hexagonal AlInO$_{3}$ [P6$_{3}$/mmc, hexagonal], $\mathrm{In_{Al}}$[0], vs. pure elements, 30 atoms/cell by GGA-PBEsol → formation energy E$_{f}$ 3.99 eV
CsCl-type cobalt aluminide(110), d$_{slab}$ = 8.1 Å by r2SCAN meta-GGA (remark: doubtful: it includes the strain energy of another functional's geometry) → γ$_{surf}$ 2.48 J m⁻²
ZrO2, (100) film, about 8 Å thick by GGA-PBEsol → EA 3.78 eV
orthorhombic N$_{2}$TaW(100) [Imm2, orthorhombic], d$_{slab}$ = 5.8 Å by PET-OMat-S (machine-learned potential) → γ$_{surf}$ 2.12 J m⁻²
cubic GaIn$_{3}$P$_{4}$ [P$\bar{4}$3m, cubic] by PBEsol+D3 → mean atomic volume 23.6 Å3/atom
monoclinic MgN$_{4}$Si$_{2}$Zn [Pc, monoclinic] by GGA-PBE → calculated VBM–CBM gap 3.37 eV
low quartz (silica), (0001)-oriented surface, d$_{slab}$ = 7.4 Å by Vashishta (force field) → γ$_{surf}$ 0.35 J m⁻² [experiment: SiO2 (quartz, P3121): mean surface energy = 0.78 J/m² (powder)]
rhombohedral Al$_{5}$As$_{3}$P$_{2}$(11$\bar{2}$0) [R3m, rhombohedral], d$_{slab}$ = 8.0 Å by GGA-PBE → E$_{vac}$ − E$_{VBM}$ 5.50 eV
P2S3 [P-1] by PET-MAD-S 1.6+D3(BJ) (machine-learned potential) → mean atomic volume 22.8 Å3/atom
L10 CuNi(110) [P4/mmm, tetragonal], d$_{slab}$ = 3.4 Å by r2SCAN meta-GGA (remark: doubtful) → density of states within about 0.2 eV of the Fermi energy 1.657 states/eV per atom
monoclinic CO$_{6}$Si$_{2}$ [C2, monoclinic], $\mathrm{N_{O}}$ (site 1 of 3), doped with 4.17% nitrogen by HSE06@PBE → calculated largest eigenvalue gap in the neighborhood of the Fermi level 4.567 eV, calculated gap between the highest occupied and lowest unoccupied levels 3.080 eV, total spin moment per cell 1 Bohr magnetons, largest local magnetic moment (spin contribution) 0.285 Bohr magnetons
rhombohedral Ge$_{9}$Si [R3m, rhombohedral], $\mathrm{In_{Ge}}$ (site 4 of 9), 1/36 substitution by DFT-LDA → calculated gap between the highest occupied and lowest unoccupied levels 0.000 eV
orthorhombic GeNa$_{2}$O$_{4}$Zn [C222$_{1}$, orthorhombic] by SevenNet-0 (machine-learned potential) → E$_{form}$ -1.75 eV atom⁻¹
orthorhombic Bi$_{2}$Cl$_{2}$IP [Pmn2$_{1}$, orthorhombic], atomically thin sheet, 1-layer-thick film by PBE+D3(BJ) → EA 3.90 eV
hexagonal AgNi(11$\bar{2}$0) [P$\bar{6}$m2, hexagonal], d$_{slab}$ = 8.1 Å by r2SCAN meta-GGA → workfunction 4.17 eV
cubic Hf$_{2}$Pd [Fm$\bar{3}$m, cubic], $\mathrm{V_{Pd}}$[0], 24-atom host supercell, Hf-rich regime by MACE-MPA-0 (machine-learned potential) → formation energy E$_{f}$ 2.59 eV
MoSe$_{4}$W, atomically thin sheet by HSE06@PBE → E$_{vac}$ − E$_{VBM}$ 5.33 eV
tetragonal AgIn$_{2}$KS$_{4}$ [I$\bar{4}$, tetragonal], $\mathrm{Cl_{S}}$, doped with 6.25% chlorine by WC → calculated largest eigenvalue gap in the neighborhood of the Fermi level 0.558 eV, calculated gap between the highest occupied and lowest unoccupied levels 0.000 eV
TaNbAsP [P3m1], (11-20) surface, 10.1 Å film by GGA-PBE → density of states within about 0.2 eV of the Fermi energy 0.536 states/eV per atom
orthorhombic As$_{2}$Ga$_{3}$P(010) [Imm2, orthorhombic], d$_{slab}$ = 6.0 Å by PET-OMat-S+D3(BJ) (machine-learned potential) → γ$_{surf}$ 0.86 J m⁻²
orthorhombic CuO$_{4}$Sn$_{3}$ [Pmm2, orthorhombic], $\mathrm{V_{O}}$[0] (next to 2 Cu and 2 Sn), 32-atom host supercell by r2SCAN meta-GGA → density of states within about 0.4 eV of the Fermi energy 0.155 states/eV per atom
orthorhombic LiGaS$_{2}$ (lithium thiogallate) [Pmn2$_{1}$, orthorhombic] by HSE06@PBE → calculated largest eigenvalue gap in the neighborhood of the Fermi level 2.562 eV, calculated gap between the highest occupied and lowest unoccupied levels 2.562 eV [experiment: LiGaS2 (orthorhombic Pna21): band gap = 4.15 eV (single crystal, optical absorption)]
rhombohedral K$_{2}$NbO$_{6}$Ta [R3m, rhombohedral], $\mathrm{Zr_{Nb}}$, 1/4 substitution by r2SCAN+rVV10 → calculated largest eigenvalue gap in the neighborhood of the Fermi level 2.648 eV, calculated gap between the highest occupied and lowest unoccupied levels 0.000 eV [experiment: undoped KTa0.5Nb0.5O3 (alloy): band gap = 3.6 eV]
ordered InGa0.5Al0.5O3 [Cm], point defect Cd_In (4-fold site), on 1 of 6 sublattice sites by GGA-PBEsol → unit cell dimension a 12.23 Å, cell length b 3.185 Å, c lattice constant 5.959 Å, average of the 4 shortest interatomic distances from the doping site 2.155 Å, relative change in volume per atom -0.419 %